DFT results

1. Co$_2$Hf$_3$Ge$_4$(010) slab (C2/m), t$_{film}$ = 4.0 Å: HSE06 (remark: doubtful: it includes the strain energy of another functional's geometry) surface energy σ 1.61 J/m2
2. ordered Ta$_{0.5}$Nb$_{0.5}$W$_2$(11-20) slab (P-3m1), t$_{film}$ = 6.8 Å: PBEsol calculated E$_{gap}$ 0.00 eV
3. Zr$_6$MoAg(100) slab (C2/m), t$_{film}$ = 7.0 Å: LDA work function Φ 4.19 eV
4. rhombohedral Al$_4$C$_3$, Ag at the Al position (site 1 of 2), 1 out of 16: HSE06 (remark: doubtful) calculated width of the largest electronic gap close to E$_F$ 0.543 eV, total spin magnetic moment of the cell 0.500 Bohr magnetons, max. atomic spin moment m$_s$ 0.083 Bohr magnetons; vs observed: undoped Al4C3 (R-3m): band gap 3.0 eV (approximate value)
5. Rh$_3$Pd(110) slab (P4/mmm), t$_{film}$ = 7.6 Å: PBEsol (remark: doubtful) density of states within about 0.2 eV of the Fermi energy 1.795 states/eV per atom
6. InGa3S4 (R3m), Sn substituting for Ga (site 1 of 3), 1 in 12: LDA (remark: doubtful: it includes the strain energy of another functional's geometry) energy of substitution 1.72 eV
7. ordered Mg$_{0.5}$Zn$_{0.5}$O (C222), In at the Zn position (site 2 of 2), 1 out of 12: HSE06 (remark: doubtful: it includes the strain energy of another functional's geometry) energy of substitution 1.67 eV
8. CaGa$_3$Al (I4mm), Ge at the Al position, 1 out of 9: r²SCAN density of states within about 0.4 eV of the Fermi energy 0.224 states/eV per atom
9. Fe2Pd3Ni (C2/m), (100) surface, 3.9 Å film: PBEsol+DMFT largest persistent d-electron local moment in the paramagnet 2.978 Bohr magnetons, largest equal-time local magnetic moment of any d shell 3.058 Bohr magnetons
10. ordered Zr$_{0.75}$Ti$_{0.25}$Se$_2$ (R-3m): r²SCAN+D3(BJ) cell parameter a 7.466 angstrom, cell length c 18.91 angstrom
11. WSi$_2$O$_6$(001) slab (C2/c), t$_{film}$ = 4.8 Å: r²SCAN conduction band minimum below the vacuum level 5.34 eV
12. BaSrAg2Te2F2 (P4mm), Pb substituting for Sr, 1 in 4: PET-OMat-S (machine-learned potential) energy of substitution 3.60 eV
13. RbCrSe$_2$ (R3m), neutral Cu interstitial, 28-atom cell, μ$_i$ = μ$_i$(pure element): PET-OMat-S (machine-learned potential) E$_f$ 1.04 eV
14. BaSF (C2/m), La at the Ba position, 1 out of 8: HSE06 calculated width of the largest electronic gap close to E$_F$ 1.821 eV, calculated HOMO-LUMO gap 1.821 eV, total spin magnetic moment of the cell 1 Bohr magnetons, max. atomic spin moment m$_s$ 0.423 Bohr magnetons; vs observed: undoped BaSF (C2/m): band gap 2.7 eV (optical reflectance)
15. ordered In$_{0.5}$Ga$_{0.5}$P (P1): HSE06 calculated width of the largest electronic gap close to E$_F$ 1.927 eV, calculated HOMO-LUMO gap 1.927 eV; vs observed: In0.5Ga0.5P (alloy, F-43m): band gap 1.9 eV (298 K, direct, random alloy (disordered Ga/In))
16. MgCd2S3 (Cmc21), (010) surface, 3.5 Å film: HSE06 surface energy σ 0.33 J/m2
17. Rb$_2$LiAs(010) slab (Cmcm), t$_{film}$ = 20.5 Å: rMS-RPBEl (remark: doubtful: the gap is so narrow that the bands may be crossed or inverted) calculated E$_g$ (direct) 0.145 eV
18. Sc$_4$SbBi$_3$(110) slab (P2/c), t$_{film}$ = 10.6 Å: r²SCAN average nearest-neighbor distance 2.884 angstrom, slab thickness between the outermost nuclei 9.794 angstrom, shortest interatomic contact 2.747 angstrom
19. Ga$_2$AlP$_2$As (P1), neutral Ga vacancy (site 3 of 4), 24-atom cell, μ$_i$ = μ$_i$(pure element): SCAN (remark: doubtful: it includes the strain energy of another functional's geometry) E$_f$ 4.19 eV
20. Sc$_3$Ag$_4$Ge$_2$ (P31m), neutral Ag vacancy (9-fold site), supercell of 27 atoms: r²SCAN density of states within about 0.4 eV of the Fermi energy 0.496 states/eV per atom
21. CsKMgPb (Pm), Ga at the Pb position, 1 out of 12: r²SCAN+SOC (remark: doubtful: it includes the strain energy of another functional's geometry) energy of substitution 1.35 eV
22. Be2Re (P63/mmc), (10-10) surface, 7.5 Å film: HISS density of states within about 0.2 eV of the Fermi energy 0.343 states/eV per atom
23. CrFe$_3$Co$_8$ (Cm): PBEsol (remark: doubtful) density of states within about 0.4 eV of the Fermi energy 1.366 states/eV per atom, spin polarisation in the vicinity of the Fermi level -7.54 %, max. atomic spin moment m$_s$ 2.104 Bohr magnetons
24. Nb$_4$Co$_3$ (P6/mmm): HSE06 calculated E$_{gap}$ 0.00 eV